Simulation summary

We ran rMS-RPBEl on Ti3Co2Cu in P4/mmm (+1.5% biaxial strain in the (001) plane) and found that its electronic DOS in a window of about ±0.2 eV centered on the Fermi energy is 0.681 states/eV per atom, its degree of spin polarisation around EF is 34.54 % and its maximum atom-resolved spin moment is 1.362 μ_B.
When Zr5Mo in C2/m is calculated with HISS, the electronic DOS in a window of about ±0.2 eV centered on the Fermi energy is 0.818 states/eV per atom.
When rock-salt GaTe in Fm-3m is calculated with MS2, the electronic DOS in a window of about ±0.2 eV centered on the Fermi energy is 0.375 states/eV per atom and the avg. Fermi velocity vF is 12.07 10⁵ m/s.
We ran GGA-PBEsol on AlNi4Y in Cmmm, no. 65 and found that its electronic DOS in a window of about ±0.2 eV centered on the Fermi energy is 0.548 states/eV per atom, its G_Hill is 74.40 GPa, its E_Hill is 192.3 GPa, its Drude ħω_p (rms average over x, y and z) is 3.904 eV, its (ρλ)_avg over directions is 13.61 10⁻¹⁶ Ω m² and its Poisson's ratio (Hill) is 0.292.
When Zr5CN4 in P-6m2, no. 187 (on the lattice of Nb5CN4) is calculated with TM, the electronic DOS in a window of about ±0.2 eV centered on the Fermi energy is 0.566 states/eV per atom.
When Ni2YGeSb in I4mm, no. 107 is calculated with rSCAN, the electronic DOS in a window of about ±0.2 eV centered on the Fermi energy is 0.445 states/eV per atom.
When ZrIn2Ga in I4/mmm is calculated with r²SCAN, the electronic DOS in a window of about ±0.2 eV centered on the Fermi energy is 0.277 states/eV per atom and the avg. Fermi velocity vF is 7.927 10⁵ m/s.
When V2Ni2PtPd in Pmm2 (-1.5% biaxial strain in the (100) plane) is calculated with AM05, the electronic DOS in a window of about ±0.2 eV centered on the Fermi energy is 0.829 states/eV per atom, the elastic strain energy is 8.192 meV atom⁻¹ and the direction-averaged in-plane stress σip (positive for tension) is -6.658 GPa.
When Ni5Pt in P4/mmm, no. 123 is calculated with r²SCAN, the electronic DOS in a window of about ±0.2 eV centered on the Fermi energy is 1.302 states/eV per atom, the degree of spin polarisation around EF is -75.34 % and the maximum atom-resolved spin moment is 0.824 μ_B.
When GaTiSi in Cmcm, no. 63 (-0.8% uniaxial strain along [010]) is calculated with HSE, the electronic DOS in a window of about ±0.2 eV centered on the Fermi energy is 0.330 states/eV per atom, the elastic strain energy is 0.458 meV atom⁻¹ and the uniaxial normal stress (compression negative) is -1.529 GPa.
We ran HSE on PtRhIrTi in Pmmm, no. 47 (-1.5% uniaxial strain along [100]) and found that its electronic DOS in a window of about ±0.2 eV centered on the Fermi energy is 0.302 states/eV per atom, its avg. Fermi velocity vF is 7.163 10⁵ m/s, its elastic strain energy is 3.737 meV atom⁻¹ and its uniaxial normal stress (compression negative) is -5.602 GPa.
When Sn4MgS5 in R-3m is calculated with r²SCAN, the electronic DOS in a window of about ±0.2 eV centered on the Fermi energy is 0.028 states/eV per atom.
When bct In is calculated with BEEF-vdW, the electronic DOS in a window of about ±0.2 eV centered on the Fermi energy is 0.412 states/eV per atom, the avg. Fermi velocity vF is 16.01 10⁵ m/s, the Drude ħω_p (rms average over x, y and z) is 10.54 eV, the ab-plane unscreened plasma frequency is 10.51 eV, the bare c-axis plasma frequency ωp,c is 10.62 eV and the (ρλ)_avg over directions is 7.202 10⁻¹⁶ Ω m². Experiment gives In (I4/mmm) a plasma energy of 10.9 eV (unrestricted Drude plus two-Lorentz fit).
We ran HSE on Al3RhRu3Ti in Amm2, no. 38 and found that its electronic DOS in a window of about ±0.2 eV centered on the Fermi energy is 0.314 states/eV per atom.
When CdZnAgTi in P4mm, no. 99 (on the lattice of TiAgZnIn) is calculated with LAK, the electronic DOS in a window of about ±0.2 eV centered on the Fermi energy is 0.708 states/eV per atom and the avg. Fermi velocity vF is 3.881 10⁵ m/s.
When TaHfN2 in I41/amd, no. 141 is calculated with SOGGA, the electronic DOS in a window of about ±0.2 eV centered on the Fermi energy is 0.366 states/eV per atom.
When η-AuSn4 in Ccce (-1.5% uniaxial strain along [100]) is calculated with r2SCAN+rVV10, the electronic DOS in a window of about ±0.2 eV centered on the Fermi energy is 0.395 states/eV per atom.
We ran r²SCAN on Ni7Mn in Fm-3m, no. 225 and found that its electronic DOS in a window of about ±0.2 eV centered on the Fermi energy is 0.905 states/eV per atom, its degree of spin polarisation around EF is -68.42 % and its maximum atom-resolved spin moment is 3.581 μ_B.
We ran LDA (VWN) on Al2Ni in Fm-3m, no. 225 and found that its electronic DOS in a window of about ±0.2 eV centered on the Fermi energy is 0.434 states/eV per atom and its avg. Fermi velocity vF is 8.922 10⁵ m/s.
When BiPb2Sr in P4/mmm, no. 123 is calculated with vdW-DF-C09 (remark: doubtful), the electronic DOS in a window of about ±0.2 eV centered on the Fermi energy is 0.563 states/eV per atom.
When IrHf2 in P4/mmm, no. 123 is calculated with r²SCAN, the electronic DOS in a window of about ±0.2 eV centered on the Fermi energy is 0.816 states/eV per atom, the Drude ħω_p (rms average over x, y and z) is 4.345 eV, the ab-plane unscreened plasma frequency is 4.842 eV, the bare c-axis plasma frequency ωp,c is 3.122 eV, the (ρλ)_avg over directions is 11.75 10⁻¹⁶ Ω m² and the ρ0λ within the basal plane is 9.629 10⁻¹⁶ Ω m².
When Rh2Mo5Ta in P-4m2, no. 115 (on the lattice of TaV5Rh2) is calculated with r2SCAN+SOC, the electronic DOS in a window of about ±0.2 eV centered on the Fermi energy is 1.011 states/eV per atom.
When InRh2Si in P4/mmm is calculated with HSE12s, the electronic DOS in a window of about ±0.2 eV centered on the Fermi energy is 0.217 states/eV per atom and the avg. Fermi velocity vF is 7.616 10⁵ m/s.
We ran MS-B86bl on ZrSi2 in Cmcm (+3% uniaxial strain along [100], other dimensions held) and found that its electronic DOS in a window of about ±0.2 eV centered on the Fermi energy is 0.266 states/eV per atom, its elastic strain energy is 10.72 meV atom⁻¹ and its uniaxial normal stress (compression negative) is 6.703 GPa.